Computed values

compound, symmetry, case, theory, average volume per atom [Å3/atom], experimental value
PtTe2, P-3m1, -0.8% biaxial strain in the (0001) plane, SevenNet-0 (machine-learned potential), 26.3, unstrained PtTe2 (P-3m1): volume 24.43 Å³/atom (diffraction)
Nb2TaW3, #38, -, HSE06, 16.7, -
NaGaO2 (sodium gallate), #122, -, r2SCAN+rVV10, 12.6, NaGaO2 (Pna21): volume 13.12 Å³/atom (diffraction)
CdCl6Cs2Sr, #225, "biaxial ε∥ = -0.8%, (110) plane", PBEsol+D3, 30.7, -
Pt8NiPd, P4/m, -1.6% biaxial strain in the (001) plane, PBEsol, 14.4, -
CdMg2N2, #12, -, PBEsol, 14.4, -
ordered PbGe0.25Sn0.75, #38, "biaxial ε∥ = -0.8%, (010) plane", LDA, 35.2, -
zincblende magnesium selenide, -, "biaxial ε∥ = -1.5%, (001) plane", PBEsol, 25.9, -